First-principles data

Compound	Space group	experiment	Method	Reuss bulk modulus KR at 300 K (r2SCAN) [GPa]
Bi8 Na19 O40 Sm13	P1, triclinic	-	r²SCAN+rVV10, Reuss's bound at 300 K	67.0
Hf7 O16 Sr2	R-3, rhombohedral	-	r²SCAN, Reuss's bound at 300 K	190.7
B1 Co1 W1	Pnma, orthorhombic	-	r²SCAN, Reuss's bound at 300 K	344.9
LuZrO3F	P21	-	r²SCAN, Reuss's bound at 300 K	175.3
Ge1 Pa2 S1	P4/mmm, tetragonal	-	r²SCAN, Reuss's bound at 300 K	118.1
F2 O2 Te1	P21/c, monoclinic	-	r²SCAN+rVV10, Reuss's bound at 300 K	26.8
BaOsO3	Pm-3m	-	r²SCAN, Reuss's bound at 300 K	184.0
Al4 Nb3 O16 Ta1	P2, monoclinic	-	r²SCAN, Reuss's bound at 300 K	246.0
orthorhombic-I HfO2	Pbca	bulk modulus 220 GPa (at room temperature, by x-ray diffraction under pressure)	r²SCAN, Reuss's bound at 300 K	233.9
Co3 Ta1	P63/mmc, hexagonal	-	r²SCAN, Reuss's bound at 300 K	199.2
Al9 Ga6 Ru1 Sc16	Fm-3m, cubic	-	r²SCAN, Reuss's bound at 300 K	80.3
lithium tetrafluoroberyllate (Li2BeF4)	Fd-3m, cubic	-	r²SCAN+rVV10, Reuss's bound at 300 K	79.8
chalcopyrite copper aluminum sulfide	I-42d, tetragonal	bulk modulus 94 GPa (chalcopyrite)	r²SCAN, Reuss's bound at 300 K	84.6